First-principles data

Heusler GaMnCo2; r²SCAN; fraction of the positive contribution to thermal expansion canceled by modes with negative Grüneisen parameters at 300 K (r2SCAN) 0.00 %; mean linear thermal expansion coefficient at 300 K within the full quasi-harmonic approximation (r2SCAN) 14.8 ppm/K
ScAgSe2 (P-3m1); HSE; calculated band gap 1.5 eV
V2CaO5 (Pmmn); r²SCAN+U; magnetic moment per atom 0.0 Bohr magnetons per atom
Ga2Mg3Y (Immm); r²SCAN; E_form -0.3 eV atom⁻¹
AlSc2Si (Amm2); r²SCAN; E_form -0.7 eV atom⁻¹
Rh2Tb2Ge (C2/c); r²SCAN; V/N 20 Å³ per atom
IrNiZr (Imma); r²SCAN; magnetic moment per atom 0.0 Bohr magnetons per atom
TaAlO4 (C2/m); r²SCAN; κ_lat along the a axis at 300 K from the phonon Boltzmann equation in r2SCAN 15.04 W/(m·K); lattice thermal conductivity along the b axis at 300 K (BTE, r2SCAN) 23.00 W/(m·K); c-axis lattice thermal conductivity at 300 K from the Boltzmann transport equation with r2SCAN 15.40 W/(m·K); phonon mean free path at 50% cumulative lattice thermal conductivity at 300 K (BTE, r2SCAN) 100.1 nm; Tr(κL)/3 of the isotopically pure material at 300 K (BTE, r2SCAN functional) 17.86 W/(m·K); fractional four-phonon contribution to the inverse lifetime of heat-carrying phonons at 300 K from Boltzmann transport theory at the r2SCAN level 2.9 % [expt.: thermal conductivity = 3.9 W/(m K) (polycrystal, 94.5% dense, 298 K, laser flash with DSC heat capacity)]
Al2In2Ba (100) surface (I4/mmm); r²SCAN; surface energy per unit area 0.7 J m⁻²
Nb3Mo2Ru (P-3m1); r²SCAN; B0 234 GPa
NbZr4C5 (C2/m); phonons alone in r²SCAN, at 300 K; electron MFP at 300 K from r²SCAN 8.6 nm
BeHgSi2N4 (I-4), gap: G0W0, wavelength: 193, period: 100, width: 30, height: 150; Meep, on r²SCAN with the gap of G0W0 from r²SCAN; ER of the wire-grid polarizer (WGP) at 193 nm 24.4 dB; wire-grid transmission for the passed polarisation at 193 nm 33 %